HfSeTe, 2D slab, under an in-plane biaxial strain of +1% by r2SCAN → electron affinity χ 4.7 eV
β-ZrMo2O8 by SevenNet-0 (machine-learned potential) → average volume per atom 14 A^3/atom; vs measured: volume = 13.00 Å³/atom (diffraction)
gallium aluminum arsenide GaAl2As3 in P3m1, -0.8% [1-100] uniaxial strain by PBEsol → electron band mass 0.08 m0
Sn2SSe3 in P-3m1, +1% [1-100] uniaxial strain by PBE+D3(BJ) → average volume per atom 25 A^3/atom
Cd2HgS2Se in Imm2 by PBEsol → Debye temperature from elastic constants 186.0 K
Hf2Si2PI in P4mm by revPBE (remark: doubtful) → mean density of states in a window of roughly ±0.2 eV centred on E_F 0.244 states/eV per atom
NbTiReWS8 in Pmm2 by PBE (remark: doubtful: it includes the strain energy of another functional's geometry) → formation energy from the elements -0.9 eV atom⁻¹
La2NCl3 in Ibam by HSE06@PBE → calculated VBM–CBM gap 4.7 eV
GaTaGe2 in P63mc by LDA (remark: doubtful) → mean density of states in a window of roughly ±0.2 eV centred on E_F 0.301 states/eV per atom
lanthanum manganese vanadium oxide La2MnVO6 in P2_1/c by r2SCAN → highest spin magnetic moment among all atomic sites 4.380 Bohr magnetons
Li2GaAlO4 in Pc, +1% biaxial strain in the (001) plane by PBEsol → distance from oxygen to the furthest atom in its first coordination sphere 2.045 Å, out-of-plane strain normal to (001) -0.682 %
NbTi3Si2Ge2 in Pm by LDA → N(E_F) 0.639 states/eV per atom
cubic PbTiO3, starting symmetry: Pmmm by HSE06 → calculated lowest direct bandgap 2.666 eV
cubic LaAlO3, biaxial ε_∥ = +1.5%, (001) plane by PET-OMAD-S (machine-learned potential) → average volume per atom 11 A^3/atom; vs measured: unstrained LaAlO3 (Pm-3m): volume = 11.08 Å³/atom (diffraction)
cubic RuO4, biaxial ε_∥ = +1.2%, (111) plane by PET-MAD-S 1.6+D3(BJ) (machine-learned potential) → elastic strain energy 0.141 meV per atom, average in-plane stress (σ_xx + σ_yy)/2 (tensile > 0) 0.157 GPa
Mg2SnSiN4 in I-4, -0.8% [001] uniaxial strain by PET-OMAD-S+D3(BJ) (machine-learned potential) → elastic strain energy 0.097 meV per atom, uniaxial stress (+ tensile, − compressive) -0.318 GPa
Na3HF2 in C2/m, -1.6% [100] uniaxial strain by PBE → distance from fluorine to the furthest atom in its first coordination sphere 2.372 Å, average Poisson strain 0.345 %
europium rhodium arsenide EuRhAs2 in Pnma by PBE+U → lattice parameter a 21.27 Å, lattice parameter b 4.003 Å, unit cell dimension c 4.105 Å
cubic SrCl2, [110], [001] shear strain component = +2.25% by PBE → average nearest-neighbor distance 3.027 Å, min. Sr–1NN distance 3.027 Å, distance from strontium to the furthest atom in its first coordination sphere 3.073 Å
beta-NaS, biaxial ε_∥ = +0.5%, (0001) plane by PBEsol (remark: without LO-TO splitting) → ω_max(Γ) 442 1/cm; vs measured: unstrained NaS (P63/mmc): highest zone-centre phonon = 450 cm⁻¹ (powder, Raman)
BiSbSeTe2 in Cm by PET-OMAD-S+D3(BJ) (machine-learned potential) → average volume per atom 29 A^3/atom
LaCuOSe in P4/nmm, biaxial ε_∥ = -1%, (110) plane by PBE (remark: doubtful) → out-of-plane strain normal to (110) 0.859 %
potassium sodium palladium fluoride KNaPdF4 in Fmm2 by PBE → formation energy from the elements -2.0 eV atom⁻¹
Li4PbSe2I2 in P4/mmm by PBEsol → bulk modulus 26 GPa
Na2CdGeO4 in Pmm2 by PBEsol → formation energy from the elements -1.4 eV atom⁻¹
Ti3Mo3C4Si2 in P3m1 by SevenNet-l3i5 (machine-learned potential) → lowest optical-branch frequency at the BZ center (negative for an imaginary mode) 49.94 1/cm
ZnSiN2 in P3m1, +2% [0001] uniaxial strain, lateral dimensions fixed by HSE06 → calculated lowest direct bandgap 1.741 eV
copper tin oxide CuSnO2, 2D slab, +1.6% in-plane uniaxial strain perpendicular to the shortest lattice vector, other dimensions fixed by PBEsol → elastic strain energy 1.721 meV per atom, in-plane uniaxial stress (+ tensile, − compressive) 1.167 N/m
CsRbGa6 in Cm, +3.6% shear strain between [010] and [100] by PBEsol → average nearest-neighbor distance 2.805 Å, min. Rb–1NN distance 3.541 Å, distance from rubidium to the furthest atom in its first coordination sphere 4.201 Å
InGa3B4O12 in R32, biaxial ε_∥ = -0.8%, (0001) plane by PBE → average volume per atom 10 A^3/atom
barium calcium hafnium oxide BaCaHf2O6 in P4/mmm by HSEsol → calculated lowest direct bandgap 5.466 eV
hafnium titanium nitride Hf3Ti3N4 in R32 by revTPSS → mean density of states in a window of roughly ±0.2 eV centred on E_F 0.406 states/eV per atom